Calculations on Be3MgSeTe3 in R3m (-2.4% uniaxial strain along [0001]) with HSE06 yield a calculated E_gap of 2.36 eV.
Calculations on 2H-SnS2 (+3.6% shear strain between [0001] and [11-20]) with r²SCAN+D3(BJ) yield an energy difference ΔE with respect to the unstrained lattice of 0.892 meV per atom and a shear stress component of 0.341 GPa.
With rVV10, we obtain for GeBiTe2Se in C2 (-1% biaxial strain in the (001) plane) a lowest optical-branch frequency at the BZ center (negative for an imaginary mode) of 18.13 cm^-1.
With r²SCAN+D3(BJ), we obtain for SnCaO3 in #62 a static dielectric constant ε0 of 15.7. In experiments on it, the static permittivity is 14 (perovskite, ceramic, 293 K, at 1 MHz).
With HSE06, we obtain for MgHg5S3Se3 in P3m1 a ΔHf of -0.48 eV per atom.
With GW (G0W0 from r²SCAN), we obtain for scheelite VScO4 (+0.75% biaxial strain in the (001) plane) a calculated Eg^dir of 4.057 eV. In experiments on unstrained VScO4 (I41/amd), the optical gap is 3.49 eV (77 K, lowest band of the luminescence excitation spectrum).
Calculations on ZnCd2BeS4 in #160 (+2.4% uniaxial strain along [11-20]) with r²SCAN yield a length of lattice vector c of 38.77 Å, a density of 4.184 g/cm^3, a nearest-neighbor distance averaged over all atoms of 2.320 Å, a smallest first-neighbour distance of beryllium of 2.062 Å, a longest Be bond length in the first coordination shell of 2.360 Å and an average lateral strain of -0.759 %.
Calculations on BSi2As in I-42d (+1.5% biaxial strain in the (001) plane, other dimensions held) with PBE0 yield a calculated Eg^dir of 1.302 eV.
Calculations on CdHgSSe in #186 (on the lattice of HgZnSSe) with r²SCAN yield a calculated E_gap of 0.38 eV.
With LDA, we obtain for Ga2SeTe2 in R-3m (on the lattice of Sb2SeTe2) an electronic density of states near the Fermi level (within about 0.2 eV) of 0.616 states/eV per atom.
Calculations on GaCd2CuSe4 in #82 with LDA yield a volume per atom of 24.1 Å³/atom.
With r²SCAN, we obtain for InAuAg2 in #216 a ΔHf of -0.11 eV per atom.
Calculations on Si2CGe in P-4m2 (-1.5% uniaxial strain along [100], other dimensions held) with WC yield an electronic density of states near the Fermi level (within about 0.2 eV) of 0.110 states/eV per atom.
With GGA-PBEsol, we obtain for Mo3P in Pm-3n a volume per atom of 14.0 Å³/atom. When Mo3P (I-42m) is measured, the volume is 14.46 Å³/atom (173 K, diffraction).
Calculations on Co2AgAl in P3m1 (+1% uniaxial strain along [1-100]) with r²SCAN+rVV10 yield a net magnetization of 0.91 μ_B/atom.
Calculations on SnC in #44 with r²SCAN yield a lowest optical-branch frequency at the BZ center (negative for an imaginary mode) of 100.5 cm^-1.
Calculations on Al4GaInPd4 in #12 with r²SCAN yield a unit-cell edge length a of 12.79 Å, a unit-cell edge length b of 4.302 Å, a length of lattice vector c of 7.497 Å, a density of 7.133 g/cm^3, a nearest-neighbor distance averaged over all atoms of 2.519 Å and a β (conventional cell) of 125.8 degrees.
Calculations on AlAgPdHf in #216 with r²SCAN yield an electrical resistivity at 300 K of 37.1 uOhm cm.
Calculations on SnGeSi4 in #156 with PET-OMAD-S (machine-learned potential) yield a lowest optical-branch frequency at the BZ center (negative for an imaginary mode) of 34.25 cm^-1.
Calculations on Ba3GeO in #221 with revTPSS yield a calculated E_gap of 0.00 eV. Measurements on Ba3GeO (orthorhombic inverse perovskite, Pnma) find a band gap of 0.58 eV (ceramic, 300 K, diffuse reflectance).
Calculations on ZnCsRbO2 in #107 with SevenNet-l3i5 (machine-learned potential) yield a shear modulus (VRH average) of 10.54 GPa, a Young's modulus E in the Hill approximation of 26.97 GPa, a C11 of 28.61 GPa, a C12 of 8.96 GPa, a C13 of 15.63 GPa and a C33 of 60.95 GPa.
Calculations on GeCl3 in #148 with HSE06+D3 yield a calculated Eg^dir of 4.892 eV.
Calculations on IrCo3Sb4TeSe3 in #146 with MS2 (remark: doubtful: it includes the strain energy of another functional's geometry) yield a ΔHf of -0.41 eV per atom.
With PET-OMat-S (machine-learned potential), we obtain for AlPt2V in #225 (remark: without LO-TO splitting) a top zone-centre optical mode of 255 cm^-1.
Calculations on Ni2HfSi2 in #139 with revTPSS yield an electronic density of states near the Fermi level (within about 0.2 eV) of 0.526 states/eV per atom.
With HSE06, we obtain for Al2Ag2La in #139 (+2% uniaxial strain along [110]) (remark: without LO-TO splitting) a top zone-centre optical mode of 339 cm^-1.
Calculations on GeSbSe3 in #148 (+1% uniaxial strain along [1-100], other dimensions held) with HSE06+D3(BJ) yield a calculated Eg^dir of 0.366 eV, an energy difference ΔE with respect to the unstrained lattice of 0.679 meV per atom and a σ_uniaxial (tensile > 0) of 0.860 GPa.
Calculations on SnZnPbS3 in #156 with PET-OMat-S (machine-learned potential) (remark: doubtful: it relaxed to a cell whose proportions differ from the given one's by over 8%; without LO-TO splitting) yield a top zone-centre optical mode of 273 cm^-1.
With TASK, we obtain for InNaS2 in #164 a hole eff. mass (directional harmonic avg.) of 0.761 m_0.
With HSE06, we obtain for SnNi in #194 a lowest optical-branch frequency at the BZ center (negative for an imaginary mode) of 134.1 cm^-1.
With OFR2, we obtain for Mg2Ge3O8 in #12 an electron effective mass of 0.32 m_0.
With HSE06, we obtain for CoMnCrSi in #216 (remark: doubtful) a net magnetization of 0.50 μ_B/atom.